Benchmark for tetragonal Mo2B (I4/mcm)

Formation energy. Calculations give -0.327 eV/atom with r2SCAN+SOC, -0.326 eV/atom with r2SCAN meta-GGA, -0.361 eV/atom with DFT (PBEsol), -0.323 eV/atom with DFT (PBE), -0.352 eV/atom with SevenNet-l3i5 (machine-learned potential), -0.335 eV/atom with MACE-MPA-0 (machine-learned potential), -0.335 eV/atom with r2SCAN+rVV10, -0.353 eV/atom with PET-OMAD-S (machine-learned potential), -0.34 eV/atom with HSE06 hybrid DFT, -0.332 eV/atom with RPA@r2SCAN and -0.38 eV/atom with SG4. In the lab it is -25.5 kcal/mol, or -0.369 eV/atom (formation enthalpy, 298 K).

Density. Calculations give 9.24 g/cm³ with r2SCAN meta-GGA, 9.599 g/cm³ with DFT-LDA, 9.17 g/cm³ with DFT (PBE) and 9.29 g/cm³ with r2SCAN+rVV10. Experiment gives 9.26 g/cm³ (tetragonal), 9.2 g/cm³ (tetragonal, 298 K) and 9.3 g/cm³.

Volume. Calculations give 12.03 Å³/atom with MACE-MPA-0 (machine-learned potential), 12.07 Å³/atom with r2SCAN+rVV10, 12.23 Å³/atom with PET-OMat-S (machine-learned potential), 12.11 Å³/atom with SCAN, 11.94 Å³/atom with PET-OMAD-S (machine-learned potential), 11.69 Å³/atom with DFT-LDA, 11.97 Å³/atom with HSE06 hybrid DFT, 11.94 Å³/atom with DFT (PBEsol), 12.14 Å³/atom with r2SCAN meta-GGA, 12.32 Å³/atom with SevenNet-l3i5 (machine-learned potential), 12.15 Å³/atom with rev-vdW-DF2, 12.14 Å³/atom with r2SCAN+SOC, 11.96 Å³/atom with SG4 and 12.24 Å³/atom with DFT (PBE). Experiment gives 12.15 Å³/atom (diffraction).

Debye temperature. Calculations give 595 K with r2SCAN meta-GGA. In the lab it is 478 K (calorimetric, low-temperature specific heat).

Lattice constant a. Calculations give 5.544 Å with r2SCAN meta-GGA and 5.464 Å with DFT-LDA. Measurements give 5.54 Å (CuAl2 type (C16)), 5.547 Å (C16), 5.543 Å (tetragonal) and 5.55 Å (C16).

Band gap. Calculations give 0.00 eV with DFT (PBEsol), 0.00 eV with SCAN, 0.00 eV with mBEEF, 0.00 eV with DFT-LDA, 0.00 eV with rMGGAC, 0.00 eV with r2SCAN meta-GGA, 0.00 eV with TM, 0.00 eV with BLYP, 0.00 eV with PBEsol+DMFT, 0.00 eV with WC, 0.00 eV with HSE06 hybrid DFT, 0.00 eV with r2SCAN+rVV10, 0.00 eV with LAK and 0.00 eV with DFT (PBE). Experiment gives 0 eV (a metal, no gap).